DFT results

crystal  space group  case  theory  result  experiment
HfGeTe  P4/nmm  -  r²SCAN+D4, from the optical spectrum  Drude plasma energy ħω_p 2.84 eV  -
caesium magnesium fluoride  P6₃/mmc  -  DFT-r2SCAN  formation energy per atom -3.5 eV per atom  -
Pb2Nd2O7  Fd-3m  -  DFT-r2SCAN  average volume per atom 15 Å3/atom  -
CaZnIn intermetallic  P6₃/mmc  -  DFT-r2SCAN  ρ 5.12 g/cm³; E_compound − E_competing phases 22 meV per atom; energy of cohesion 2.43 eV per atom; N(E_F) 0.34 per eV per atom  -
Hg2BrCl  I4mm  -  r²SCAN+rVV10  highest Γ-point phonon frequency without LO–TO splitting 250 cm⁻¹; phonon frequency ω of the strongest Raman-active mode with 150 < ω < 450 cm⁻¹ 250 cm⁻¹; Raman efficiency of the most intense line between 150 and 450 cm⁻¹ 1250.3 10⁻⁹ per cm and steradian; Raman efficiency summed over all non-longitudinal modes between 150 and 450 cm⁻¹ 1378.1 10⁻⁹ per cm and steradian; area of the most intense Raman band in the 150–450 cm⁻¹ range as a percentage of the full-spectrum area 20 %  -
Lu(BF4)F2  Pca21  -  DFT-HSE06  calculated E_gap 9.9 eV  -
calcium copper arsenide CaCu₂As₂  I4/mmm  -  r²SCAN, from the optical spectrum  Drude plasma energy ħω_p 4.00 eV  -
BeSbBr₄  P4̄2c  -  r²SCAN+rVV10, from the optical spectrum  Drude plasma energy ħω_p 2.15 eV  -
ThOs2Ge2  I4/mmm  -  anisotropic Eliashberg theory in r²SCAN  T_c (anisotropic Eliashberg, r2SCAN) 0.3 K  -
LiGaAl intermetallic  Cmcm  wavelength: 250, thickness: 10  PBE, for the best-conducting or the mean polarisation  energy of the lowest-lying plasmon mode for the most conducting or the mean polarization 13.40 eV  -
YPdSi3  I4mm  -  anisotropic Eliashberg theory in r²SCAN  T_c (anisotropic Eliashberg, r2SCAN) 7.6 K  -
sodium copper gold antimonide Na₄CuAuSb₂  Pnnm  -  r²SCAN+rVV10  m_e* 0.35 m0  -
AgBiP₂S₆  C2  -  DFT-HSE06  calculated smallest direct band-gap energy E_g,dir 2.79 eV; ρ 3.60 g/cm³; E_compound − E_competing phases -13 meV per atom  AgBiP2S6 (P-1): band gap 1.7 eV (powder, 295 K, diffuse reflectance)
SrIr2As2  I4/mmm  -  DFT-r2SCAN  average volume per atom 20 Å3/atom  -
RbBa₄Sb₃O  I4/mcm  -  G0W0 with spin-orbit coupling  calculated E_gap 1.9 eV  -
Heusler LiNi₂Ge  -  -  DFT-PBEsol  ρ(300 K) 9 μΩ-cm  -